Simulation summary

We ran mTASK on AgCuCdSiTe4 [I-4] (+1.6% biaxial strain in the (001) plane, other dimensions held) and found that its computed band gap is 1.11 eV.
We ran r²SCAN on CsScCuF6 [P312, #149] and found that its computed band gap is 0.00 eV.
When YCoFeGe2 [I-4m2, #119] is calculated with r²SCAN, the computed band gap is 0.00 eV.
Experimentally, TiSe2 (1T, normal (undistorted) phase, P-3m1) has a band gap of 0.08 eV (single crystal, ARPES). We ran HSE on TiSe2 [R-3m, #166] and found that its computed band gap is 0.00 eV.
When In2B3N4As [Imm2, #44] is calculated with DFT-LDA, the computed band gap is 0.00 eV.
In experiments on Si0.5Ge0.5 (alloy, amorphous), the optical gap is 1.45 eV (film, hydrogenated a-Si,Ge:H, about 50 at.% Ge, glow discharge, Tauc plot). When zinc blende Si0.5Ge0.5 (-2.4% uniaxial strain along [001]) is calculated with PBEsol0, the computed band gap is 1.29 eV.
We ran GGA-PBEsol on Ag7AuGa2Sb [Cm, #8] and found that its computed band gap is 0.00 eV.
When Al7P2As3Sb2 [Cm] (on the lattice of Ga7P2As3Sb2) is calculated with HSE, the computed band gap is 1.28 eV.